First-principles data

Q: What does PBEsol give for BaSi [Pnma] (remark: doubtful)?
A: The total EPC strength λ is 0.166 and the 300 K electron mean free path is 9.839 nm.

Task: estimate the r2SCAN result for Ta3Mo5 [Im-3m] (on the lattice of V3Mo5).
Answer: total EPC strength λ 0.231 and 300 K electron mean free path 22.43 nm

Task: estimate the r2SCAN result for Cu4RhSc [F-43m] (constrained to the TiRhCu4 lattice).
Answer: total EPC strength λ 0.263 and 300 K electron mean free path 6.884 nm

Task: estimate the r2SCAN result for ScNi [Pm-3m].
Answer: total EPC strength λ 0.271 and 300 K electron mean free path 8.897 nm

Task: estimate the PBEsol result for VZrC [C2/m] (constrained to the ZrTiC lattice).
Answer: total EPC strength λ 0.393 and 300 K electron mean free path 3.149 nm

Q: What does PBEsol give for AuAs [Cmcm]?
A: The total EPC strength λ is 0.450 and the 300 K electron mean free path is 8.481 nm.

Q: What does PBEsol give for NiPdGe2 [Pmc2_1] (constrained to the CoNiGe2 lattice)?
A: The total EPC strength λ is 0.223 and the 300 K electron mean free path is 14.31 nm.

Task: estimate the r2SCAN result for Sc4As3Se [Cmmm] (constrained to the Sc4As3S lattice).
Answer: total EPC strength λ 0.170 and 300 K electron mean free path 15.54 nm

Task: estimate the r2SCAN result for NiIr2Sc3 [Cmmm].
Answer: total EPC strength λ 0.132 and 300 K electron mean free path 20.88 nm

Q: What does r2SCAN give for Mo2C [Pnnm] (constrained to the Nb2C lattice)?
A: The total EPC strength λ is 1.000 and the 300 K electron mean free path is 2.196 nm.
In experiments on unstrained Mo2C (Pbcn), the electron–phonon coupling constant is 0.51 (polycrystal, by McMillan's formula, inverted McMillan formula).

Task: estimate the PBEsol result for ordered Hf0.5Zr0.5Al2 [F-43m] (remark: doubtful).
Answer: total EPC strength λ 0.082 and 300 K electron mean free path 25.82 nm

Q: What does r2SCAN give for fluorite-type CoSi2 [Fm-3m] (under biaxial strain of +3% in the (110) plane, other dimensions fixed)?
A: The total EPC strength λ is 0.449 and the 300 K electron mean free path is 8.966 nm.

Task: estimate the r2SCAN result for ordered Ta0.5Nb0.5WC [Pm].
Answer: total EPC strength λ 0.387 and 300 K electron mean free path 8.459 nm

Q: What does r2SCAN give for Pt3AlMo4 [Amm2]?
A: The total EPC strength λ is 0.487 and the 300 K electron mean free path is 3.891 nm.

Task: estimate the PBEsol result for Al3Li [Cmmm].
Answer: total EPC strength λ 0.508 and 300 K electron mean free path 12.96 nm

Task: estimate the r2SCAN result for TaGeSi [C2/m].
Answer: total EPC strength λ 0.287 and 300 K electron mean free path 13.58 nm

Task: estimate the r2SCAN result for MoNiSi [Imma] (on the lattice of MoNiGa).
Answer: total EPC strength λ 0.631 and 300 K electron mean free path 2.876 nm

Task: estimate the r2SCAN result for TiNbGeSi3 [C2] (constrained to the HfTiGeSi3 lattice).
Answer: total EPC strength λ 0.220 and 300 K electron mean free path 16.63 nm

Task: estimate the r2SCAN result for AlHfZrC [P-3m1] (remark: doubtful).
Answer: total EPC strength λ 0.264

Task: estimate the PBEsol result for L12 Ir3Ta.
Answer: total EPC strength λ 0.202 and 300 K electron mean free path 19.33 nm

Q: What does r2SCAN give for IrRu5MoW [Amm2]?
A: The total EPC strength λ is 0.463 and the 300 K electron mean free path is 6.360 nm.

Task: estimate the PBEsol result for InRhLi2 [F-43m] (constrained to the Li2AgIn lattice).
Answer: total EPC strength λ 0.275 and 300 K electron mean free path 12.14 nm

Q: What does PBEsol give for Ru2IrNi2Al5 [P4mm] (-1.5% uniaxial strain along [100])?
A: The total EPC strength λ is 0.256 and the 300 K electron mean free path is 11.91 nm.

Task: estimate the r2SCAN result for Au (ε_[110] = +3%, uniaxial).
Answer: total EPC strength λ 0.219 and 300 K electron mean free path 29.78 nm
In the lab, unstrained Au (Fm-3m) shows an electron–phonon coupling constant of 0.13 (femtosecond pump-probe reflectivity).